DFT results

PBE predicts that GaAlSb2 in R3m has a θD^el of 264.0 K.
PBE gives PbGe2SiO8 in C2 a mean atomic volume of 16.4 Å^3/atom.
PBEsol predicts that Ta5SbAs3 in Cm (+1% biaxial strain in the (001) plane) has a mean density of states in a window of roughly ±0.2 eV centred on EF of 0.349 states/eV per atom, an energy relative to the unstrained structure of 3.093 meV/atom and an average in-plane stress (tensile positive) of 2.556 GPa.
PBEsol predicts that monoclinic SnCu2S3 (-0.8% equibiaxial strain in (100)) has an a-axis lattice constant of 6.626 Å, a b-axis lattice constant of 11.33 Å, a cell parameter along the c axis of 6.567 Å, a density of 4.887 g/cm³, an average nearest-neighbor distance ⟨dNN⟩ of 2.287 Å and a minimum first-shell distance around Sn of 2.406 Å. In experiments on SnCu2S3 (Cc), a = 6.653, b = 11.537, c = 6.665 Å (single crystal, single-crystal X-ray diffraction, on the paper's own axes). In experiments on unstrained SnCu2S3 (monoclinic, Cc), the density is 4.708 g/cm³ (single crystal, X-ray density).
HSE06@PBE gives Ge3SSeTe in P3m1 (-0.75% biaxial strain in the (11-20) plane) a calculated lowest direct bandgap of 0.875 eV.
PBEsol predicts that Mg2PbSe3 in P-3m1 has a mh* (harmonic average over directions) of 0.291 m0.
PBE+D3(BJ) predicts that Sn4S5Se3 in P3m1 (+2.4% biaxial strain in the (0001) plane, other dimensions held) has an energy relative to the unstrained structure of 11.50 meV/atom and an average in-plane stress (tensile positive) of 3.127 GPa.
PBEsol gives SiSn in P-3m1 an average Fermi velocity of 4.823 10⁵ m/s, a G_VRH of 19.19 GPa, a VRH Young's modulus of 51.63 GPa, a stiffness matrix element C11 of 71.46 GPa, a stiffness matrix element C12 of 46.02 GPa and a stiffness matrix element C13 of 38.71 GPa.
PBEsol predicts that CdMnO4 in Imma (under 9 GPa) has a mean atomic volume of 12.2 Å^3/atom.
PBEsol gives NiCo2Pd3Si3 in Pm a mean first-shell distance at the Co site of 2.592 Å.
HSE06@PBE predicts that Al3GaB2N6 in P3m1 has a calculated lowest direct bandgap of 5.007 eV.
PBEsol gives TiZrSi2 in Pmn2_1 (+0.5% equibiaxial strain in (001)) a mean atomic volume of 16.0 Å^3/atom.
PBEsol predicts that SnBaN2C2S2Cl2 in Pm (+0.8% equibiaxial strain in (001)) has a CBM effective mass of 0.86 m0.
rev-vdW-DF2 predicts that MoSTe in P3m1 (+1% biaxial strain in the (0001) plane) has a mean density of states in a window of roughly ±0.4 eV centred on EF of 0.126 states/eV per atom.
WC gives CuAlTi2O6 in R3 (remark: doubtful) a CBM effective mass of 3.05 m0.
PBE gives Ga2AlP3 in Imm2 (+6.75% shear strain between [001] and [100]) a calculated Eg of 1.21 eV.
PET-OMAD-S (machine-learned potential) gives NbTiHf2N4 in R3m (+2% equibiaxial strain in (0001)) a mean atomic volume of 10.8 Å^3/atom.
LDA predicts that ZnMg2O3 in P-6m2 (+0.5% equibiaxial strain in (0001)) has a calculated lowest direct bandgap of 2.248 eV.
PW91 predicts that AlScLu2O6 in P4/mmm has a CBM effective mass of 0.49 m0.
r2SCAN+D3(BJ) predicts that Y2Bi2AsCl in P3m1 (on the lattice of Y2Bi2PCl) has a mean density of states in a window of roughly ±0.4 eV centred on EF of 0.637 states/eV per atom.
mBJ predicts that Hf2LaKO6 in Amm2 has a mh* (harmonic average over directions) of 1.711 m0.
PBE predicts that TiHfO4 in Pc has a calculated Eg of 3.15 eV. Experiment gives TiHfO4 (orthorhombic, Pbcn) an optical gap of 3.42 eV (film, annealed, indirect allowed transition, XPS Hf:Ti 0.38:0.62, optical absorption).
PET-OMat-S (machine-learned potential) gives Zr2PtNiSi4 in Pm a lowest Γ-point phonon frequency excluding acoustic modes (imaginary reported as negative) of 88.53 cm-1.
r2SCAN predicts that Ni3TeO6 in R3 (remark: not the ground state) has a mean atomic volume of 10.3 Å^3/atom. Measurements on Ni3TeO6 (R3) find a volume of 10.37 Å³/atom (292 K, diffraction).
PBE predicts that β-Sn3N4 in P63/m (remark: doubtful) has a stiffness matrix element C44 of 33.27 GPa, an isotropic Poisson ratio (VRH) of 0.353, an empirically estimated Vickers hardness of 5.255 GPa, a polycrystalline longitudinal elastic wave velocity vl of 5.183 km s⁻¹, a speed of sound (shear waves, polycrystal) of 2.471 km s⁻¹ and a θD^el of 320.9 K. Measurements on Sn3N4 (Fd-3m) find a nanoindentation hardness of 13 GPa (polycrystal, load 0.003 N, nanoindentation).
HSE06@PBE predicts that Sn4Se5S3 in Cm has a calculated Eg of 1.28 eV.
mBJ gives Sc2InAlN4 in R-3m a mh* (harmonic average over directions) of 0.753 m0.
PET-OMat-S (machine-learned potential) gives Cu3PSb in P-6m2 a mean atomic volume of 19.0 Å^3/atom.
LDA gives Sc3CoBC3 in Cm a mean atomic volume of 10.9 Å^3/atom.
Stillinger-Weber (force field) predicts that Zn8Cd2S8TeSe in Pm (+0.75% uniaxial deformation along [100]) has a mean atomic volume of 22.0 Å^3/atom.
PBE+D3(BJ) gives VSnHfTe6 in P3m1 a net magnetization of 0.15 μB/atom.
PET-OMat-S (machine-learned potential) gives Au2Ag in Immm (-1.5% equibiaxial strain in (001)) a lowest Γ-point phonon frequency excluding acoustic modes (imaginary reported as negative) of 64.33 cm-1.